Calculated properties

Calculations on Sr2CaInN (P4/mmm) with HSE06 hybrid DFT yield a volume per atom of 27.8 A^3/atom.
With DFT-LDA, we obtain for BiLi6Sb (P4/mmm) a volume per atom of 17.1 A^3/atom.
Calculations on wolframite WNiO4 with DFT (PBEsol) (remark: not the ground state) yield a volume per atom of 10.4 A^3/atom. Experimentally, WNiO4 (P2/c) has a volume of 10.65 Å³/atom (diffraction).
Calculations on Cd3BeSe4 (P-43m) with BEEF-vdW yield a volume per atom of 26.7 A^3/atom.